Compound, Symmetry, Theory, Remark, Result, lab value
CsCl-type thallium chloride, -, rVV10, -, long-wavelength transverse optical (TO) phonon frequency 61.9 cm⁻¹, zone-centre TO phonon = 63 cm⁻¹ (infrared reflectivity oscillator fit)
CoSn-type PbRh, -, HSE06+D3, -, volume per atom 19.8 Å³/atom, volume = 20.61 Å³/atom (diffraction)
copper zinc silicon sulfide, Pmn2_1, DFT-PBE, -, ΔH_f -0.56 eV/atom, -
cubic perovskite calcium zirconate, -, "MACE-MPA-0 (a learned potential that was trained on PBE), at its own relaxed structure and not DFT's", -, ΔH_f -3.01 eV/atom, CaZrO3 (Pnma): formation enthalpy = -1766.9 kJ/mol (298 K)
tungsten oxytetrachloride, I4, optB86b-vdW, -, computed minimum direct band gap 1.94 eV, -
hafnium indium carbide MAX phase, P6_3/mmc, HSE06+D3, -, volume per atom 17.0 Å³/atom, -
indium phosphide, -, DFT (LDA), -, ε_∞ 11.6, "electronic permittivity = 9.61 (zincblende, from oscillator fit, infrared reflectance)"
chalcopyrite copper gallium sulfide, -, DFT-PBEsol, -, ε_∞ 8.85, electronic permittivity = 6.15 (298 K)
antimony sulfobromide, Pnma, "r2SCAN+rVV10, corrected for spin-orbit coupling", -, computed band gap E_g 1.88 eV, "band gap = 2.2 eV (single crystal, photoconductivity spectrum)"
L12 Mn3Ir, Pm-3m, revTPSS, -, volume per atom 12.2 Å³/atom, -
cesium-I, -, B3LYP, from a calculation that gave no moduli, second-order elastic constant C11 1.4 GPa; second-order elastic constant C12 2.0 GPa; second-order elastic constant C13 2.0 GPa; second-order elastic constant C33 1.4 GPa; second-order elastic constant C44 1.3 GPa; second-order elastic constant C66 1.3 GPa, "C11 = 2.47 GPa (bcc), C12 = 2.06 GPa (cubic, single crystal, 78 K), C44 = 1.48 GPa (bcc, single crystal, 78 K)"
Tl4Nb2S11, P-1, HSEsol, -, computed minimum direct band gap 1.91 eV, -
B1 dysprosium arsenide, -, vdW-DF2, -, unit-cell parameter a 5.959 angstrom, a = 5.78 Å (diffraction)
C15 Mo2Zr, Fd-3m, DFT-r2SCAN, -, second-order elastic constant C33 266 GPa; second-order elastic constant C44 66.6 GPa; second-order elastic constant C66 66.6 GPa, -
α-Mg3Bi2, P-3m1, revPBE, -, unit-cell parameter a 4.752 angstrom; cell parameter along the c axis 7.497 angstrom, "a = 4.666, c = 7.401 Å (D5_2 (La2O3 type))"
C15 Ir2Y, -, HSEsol, -, volume per atom 17.3 Å³/atom, volume = 17.58 Å³/atom (diffraction)